When Na2HfTaO6 (P4/mmm) is calculated with r2SCAN, the mean atomic volume is 13.0 A^3/atom.
We ran PBEsol0 on C₁₄H₂₄Si₂ (#12) and found that its computed E_g^dir is 6.494 eV.
We ran HSE06 on Mg₃Pt₃Ga₂ (#71) and found that its near-Fermi-level density of states (DOS, window half-width ≈ 0.2 eV) is 0.233 states/eV per atom.
When ordered MgS₀.₂₅Se₀.₇₅ (#38) (biaxial ε_∥ = +3.6%, (001) plane) is calculated with PBEsol, the CBM effective mass is 0.20 mₑ.
We ran MACE-MPA-0 (machine-learned potential) on Ag₁₂NiIn₃ (#123) ([001] axis strained uniaxially by +1.2%) and found that its mean atomic volume is 18.3 A^3/atom.
When Pd₂InTe (#187) is calculated with r2SCAN, the mass per unit volume is 9.135 g cm⁻³, the avg. NN distance r_NN is 2.759 Å, the unit-cell parameter a is 4.092 Å, the c is 5.706 Å and the average of the 6 shortest interatomic distances from the In site is 2.761 Å.
When C₁₃H₁₂N₂O₂ (#2) (under 3 GPa pressure) is calculated with PET-OMat-S+D3(BJ) (machine-learned potential) (remark: without LO-TO splitting), the top zone-centre optical mode is 3151 cm⁻¹.
When LaLu₂Co₂B₂O₃ (#139) is calculated with r2SCAN+rVV10, the near-Fermi-level density of states (DOS, window half-width ≈ 0.2 eV) is 0.266 states/eV per atom.
We ran HSE06 on Y₃ScGa₂Se₆ (#8) (biaxial ε_∥ = +0.8%, (100) plane) and found that its mean atomic volume is 24.5 A^3/atom.
We ran r2SCAN+SOC on HfPo (#194) and found that its average v_F is 2.264 10⁵ m/s.
When Ti₄TaC₅ (#87) (under 15 GPa pressure) is calculated with HSE06, the computed band gap is 0.00 eV.
When NaCaIrH6 (P4/nmm) (+0.8% biaxial strain in the (001) plane) is calculated with HSE06, the computed E_g^dir is 4.789 eV, the elastic strain energy is 0.290 meV per atom and the mean biaxial stress (tension positive) is 0.739 GPa.
In the lab, TmCd3 (Cmcm) shows a volume of 22.60 Å³/atom (diffraction). When TmCd₃ (#221) is calculated with PBEsol, the mean atomic volume is 23.3 A^3/atom.
We ran rev-vdW-DF2 on PtAgCu₆ (#123) (remark: doubtful) and found that its near-Fermi-level density of states (DOS, window half-width ≈ 0.2 eV) is 0.271 states/eV per atom.
When C₄H₁₂Br₄FeP (#216) is calculated with CHGNet 0.3.0+D3(BJ) (machine-learned potential), the mean atomic volume is 13.9 A^3/atom.
We ran DD-r2SCANH on C₈H₁₀FNO (#2) and found that its computed band gap is 5.84 eV.